First-principles data

10H-SiC (space group P3m1), +1.2% biaxial strain in the (0001) plane
functional: MEAM (force field)
volume: 10.6 Å³/atom
measured: unstrained SiC (P3m1): volume 10.34 Å³/atom (diffraction)

Ca2TiSnO6 (calcium titanium tin oxide) (space group P4/mmm), lattice parameters set to Sr2TiSnO6 values
functional: PBE0
theoretical E_gap: 3.97 eV

ordered In0.75Ga0.25As (space group Pm)
functional: LDA
volume: 26.2 Å³/atom

rocksalt TiN
functional: SCAN
volume: 9.5 Å³/atom
measured: volume 9.49 Å³/atom (diffraction)